First-principles data

According to r2SCAN+SOC, Zr4GaSnN2 (P-6m2) has a volume of 16.7 Å³ per atom. At the HSE level, Ca6ZrSe8 (Fm-3m) (at 2 GPa) shows a volume of 26.3 Å³ per atom. According to GGA-PBEsol, RhPSe (No. 198) has a volume of 16.1 Å³ per atom. According to GGA-PBEsol, CePdGa6 (P4/mmm) has a volume of 18.1 Å³ per atom. At the r²SCAN level, La3ScO (No. 221) shows a volume of 27.0 Å³ per atom. At the r²SCAN level, TiNbRu3Ga (No. 38) (under uniaxial strain of +3% in the [001] direction) shows a volume of 14.7 Å³ per atom. At the PET-OMat-S+D3(BJ) (machine-learned potential) level, Mg2VI6 (No. 162) shows a volume of 32.4 Å³ per atom. At the SOGGA11 level, Hf3GeO8 (No. 215) shows a volume of 10.6 Å³ per atom. According to LDA, NaZr2BiTe2 (No. 166) (at 3 gigapascals) has a volume of 25.3 Å³ per atom. According to HSE, LuTiN2 (No. 166) has a volume of 11.1 Å³ per atom. According to HSE12s, FeSi-type RuGe (under uniaxial strain of +1% in the [111] direction) has a volume of 14.0 Å³ per atom. At the PET-OMAD-S (machine-learned potential) level, Ti2WAl3 (Cmmm) shows a volume of 15.4 Å³ per atom. At the r²SCAN level, Pt3Au (No. 65) shows a volume of 15.8 Å³ per atom. According to PET-OMat-S (machine-learned potential), ordered SnZnS1.5Se0.5 (No. 156) has a volume of 27.7 Å³ per atom. Experiment gives unstrained ZrPdSn (F-43m) a volume of 21.05 Å³/atom (diffraction). At the HSE level, half-Heusler ZrPdSn (+1% equibiaxial strain in (111)) shows a volume of 21.5 Å³ per atom. As measured, Ba2ZnO3 (C2/c) has a volume of 17.36 Å³/atom (diffraction). At the MS-PBEl level, Ba2ZnO3 (No. 71) shows a volume of 18.0 Å³ per atom. At the GFN1-xTB (tight binding) level, ordered Sn0.25Si0.25Ge0.5 (No. 156) (at 3 gigapascals) shows a volume of 24.5 Å³ per atom. At the PET-OMat-S (machine-learned potential) level, KLi2As (No. 59) shows a volume of 23.7 Å³ per atom. As measured, SiC (24-layer polytype, R3m) has a volume of 10.37 Å³/atom (diffraction). At the LDA level, SiC (P-6m2) shows a volume of 13.1 Å³ per atom. At the GGA-PBEsol level, Cu3Pt (Pmm2) shows a volume of 12.4 Å³ per atom. Experimentally, SrSiO3 (C2/c) has a volume of 14.92 Å³/atom (293 K, diffraction). At the LDA level, SrSiO3 (Pm-3m) shows a volume of 9.5 Å³ per atom. According to HSE, YRu2P2 (I4/mmm) has a volume of 15.3 Å³ per atom. According to GFN1-xTB (tight binding), Ga6P5As (Pmm2) has a volume of 22.7 Å³ per atom. At the LDA level, V5Fe (No. 123) shows a volume of 12.0 Å³ per atom. According to MS-PBEl, IrCo2GeSi2 (No. 99) has a volume of 11.8 Å³ per atom. As measured, ZnTe (P63mc) has a volume of 27.59 Å³/atom (diffraction). According to PBEsol+D3, wurtzite ZnTe (P63mc) has a volume of 27.2 Å³ per atom. At the SevenNet-l3i5 (machine-learned potential) level, MoMn3Ge2C2 (No. 156) shows a volume of 11.7 Å³ per atom. At the PET-OMat-S (machine-learned potential) level, RbSc2Cl7 (Cmmm) shows a volume of 27.0 Å³ per atom. At the HISS level, ordered Ga0.2Al0.8As0.2Sb0.8 (No. 160) (-1.5% equibiaxial strain in (0001)) shows a volume of 27.1 Å³ per atom. At the r2SCAN+D3(BJ) level, ordered Mo0.5W0.5Se1.75S0.25 (No. 8) (under uniaxial strain of -0.5% in the [001] direction) shows a volume of 20.1 Å³ per atom. At the GGA-PBEsol level, MgSnBr6 (No. 148) (+1.5% equibiaxial strain in (0001)) shows a volume of 28.6 Å³ per atom. In experiments on unstrained Cu2ZnSnSe4 (I-42m), the volume is 22.93 Å³/atom (diffraction). At the GGA-PBEsol level, kesterite Cu2ZnSnSe4 (+1% equibiaxial strain in (001)) shows a volume of 22.8 Å³ per atom.